DFT results

When In2GaP2As [I-4m2] is calculated with PBE0@PBE, the calculated direct band gap is 1.735 eV.
When Al₂PAs [#115] (P-4m2 order with 67% unlike pairs) is calculated with DFT (LDA) (remark: doubtful: it includes the strain energy of another functional's geometry), the relative energy taking the P-4m2 atomic ordering with 22% unlike-species pairs as zero is 0.595 meV/atom.
We ran PBE+D3(BJ) on gamma-HAlO₂ [#36] and found that its ρ_calc is 3.126 g/cc, its mean nearest-neighbour distance is 1.450 angstrom, its lattice parameter a is 2.875 angstrom, its unit-cell edge length b is 11.91 angstrom, its c is 3.721 angstrom and its minimum nearest-neighbour distance for Al is 1.888 angstrom. Experimentally, it has a = 2.876, b = 12.24, c = 3.709 Å (diffraction, on the paper's own axes). Experimentally, HAlO2 (diaspore, Pnma) has a density of 3.4 g/cm³ (specific gravity).
When ZrO₂ [#137] is calculated with HSEsol, the calculated E_gap is 5.66 eV. In experiments on ZrO2 (P42/nmc), the band gap is 5.8 eV (tetragonal).
We ran WC on rhombohedral BiAlO₃ [#161] and found that its calculated E_gap is 2.82 eV.
We ran GFN1-xTB (tight binding) on Ga5AlAs6 [Cm] (+1% biaxial strain in the (001) plane, other dimensions held) and found that its strain energy Es is 1.824 meV/atom and its half-trace of the in-plane stress tensor (compression negative) is 1.220 GPa.
We ran MACE-MPA-0+D3(BJ) (machine-learned potential) on SnGeO₃ [#155] and found that its lowest optical phonon frequency at Γ (imaginary shown as negative) is 26.82 cm-1.
When an atomically thin sheet of ZrSeS is calculated with RPBE, the ionization potential is 5.92 eV.
We ran DFT-PBE on Ca₂NH [#164] (-3% uniaxial strain along [0001], other dimensions held) and found that its calculated direct band gap is 1.798 eV.
We ran GW (G0W0@PBE) on layered hexagonal AlN (-1.2% uniaxial strain along [0001]) and found that its calculated direct band gap is 4.851 eV. When AlN (F-43m) is measured, the smallest direct gap is 5.93 eV (film, spectroscopic ellipsometry).
We ran rigid-ion Morse (force field) on SrMgO₂ [#62] and found that its atomic volume is 14.1 Å³/atom.
We ran PBE+U on MgCo₃Zn₄O₈ [#156] and found that its largest single-site spin moment (m_max) is 2.670 μB.
We ran DFT-PBE on MnRhCd2 [Fm-3m] (at 1.5 GPa) and found that its lattice parameter a is 6.472 angstrom, its ρ_calc is 9.375 g/cc, its mean nearest-neighbour distance is 2.803 angstrom, its shortest Cd–neighbor distance in the first coordination shell is 2.803 angstrom, its maximum first-shell bond length around cadmium is 2.803 angstrom and its relative volume variation is -1.381 %.
We ran DFT-PBEsol on WC-type TaAs and found that its average DOS within approximately ±0.2 eV of the Fermi level is 0.141 states/eV per atom.
When Li₂HfWO₆ [#146] is calculated with vdW-DF-cx, the E_form is -2.78 eV per atom.
We ran DFT-PBE on shandite Co₃InSnS₂ (-1.5% biaxial strain in the (11-20) plane) (remark: doubtful: the gap is so narrow that the bands may be crossed or inverted) and found that its calculated E_gap is 0.11 eV.
We ran DFT-r2SCAN on WMoGeSi₃ [#99] (+2% biaxial strain in the (001) plane, other dimensions held) and found that its average DOS within approximately ±0.2 eV of the Fermi level is 0.086 states/eV per atom, its strain energy Es is 16.96 meV/atom and its half-trace of the in-plane stress tensor (compression negative) is 9.473 GPa.
We ran DFT-PBE on Na₆SbBi [#187] and found that its lowest optical phonon frequency at Γ (imaginary shown as negative) is 37.45 cm-1.
We ran DFT-PBEsol on SnSi₄Ge₅ [#8] (remark: doubtful: the gap is so narrow that the bands may be inverted) and found that its conduction-band effective mass is 0.25 mₑ.
We ran DFT-PBE on GeSiO4 [P-421m] (on the lattice of SnSiO4) (remark: doubtful) and found that its average high-frequency dielectric constant is 4.896 and its polarization-averaged long-wavelength refractive index is 2.213.
When AuBiSeTe [#160] is calculated with PBE+D3(BJ) (remark: doubtful), the average DOS within approximately ±0.2 eV of the Fermi level is 0.037 states/eV per atom.
We ran DFT-PBE on an atomically thin sheet of TaMoTe₄ and found that its E_form is -0.28 eV per atom.
When NbW₃S₈ [#187] (-1% biaxial strain in the (0001) plane) is calculated with PBE+D3(BJ), the ε⊥ (normal to the (0001) plane) is 0.283 %.
When FeCoCu [#156] is calculated with DFT-PBEsol (remark: doubtful), the magnetization M is 1.18 μ_B/atom.